DFT (LDA) run on bcc In finished: atomic volume = 24.7 Å^3/atom; vs experimental value: In (I4/mmm): volume = 26.02 Å³/atom (diffraction)
PET-OMat-S (machine-learned potential) run on PbCdSnTeSe2 in Cm finished: atomic volume = 29.9 Å^3/atom
MACE-MPA-0 (machine-learned potential) run on trigonal GaBN2 in P3m1 finished: atomic volume = 8.7 Å^3/atom
GFN1-xTB (tight binding) run on Si2GeC in P-4m2 finished: atomic volume = 16.3 Å^3/atom
DFT-PBEsol run on WTi3C4 in C2/m finished: atomic volume = 10.0 Å^3/atom
EAM (force field) run on cubic WAg in Pm-3m finished: atomic volume = 16.5 Å^3/atom
PBE+D3(BJ) run on monoclinic ordered Hf0.5Zr0.5Cl4 in P2 finished: atomic volume = 27.3 Å^3/atom
SevenNet-l3i5 (machine-learned potential) run on rhombohedral ordered PbS0.75Se0.25 in R-3m finished: atomic volume = 27.8 Å^3/atom
DFT (r2SCAN) run on wurtzite CdO finished: atomic volume = 16.5 Å^3/atom; vs experimental value: CdO (Fm-3m): volume = 12.95 Å³/atom (diffraction)
DFT-PBE run on monoclinic TaScO4 in Pc finished: atomic volume = 11.2 Å^3/atom
DFT-PBEsol run on HfTiZr2Nb2N6 in Amm2 finished: atomic volume = 10.9 Å^3/atom
DFT-PBEsol run on monoclinic Ga2InPSb2 in Cm finished: atomic volume = 27.3 Å^3/atom
PBE+D3(BJ) run on alpha-Li2O finished: atomic volume = 8.0 Å^3/atom; vs experimental value: volume = 8.22 Å³/atom (diffraction)
DFT-PBEsol run on trigonal AlBNSb in P3m1 finished: atomic volume = 14.4 Å^3/atom
PET-OMat-S (machine-learned potential) run on cubic W3Ag4Ta in Im-3m finished: atomic volume = 16.9 Å^3/atom
PBE+D3(BJ) run on monoclinic ZrTe2 in C2/m finished: atomic volume = 28.4 Å^3/atom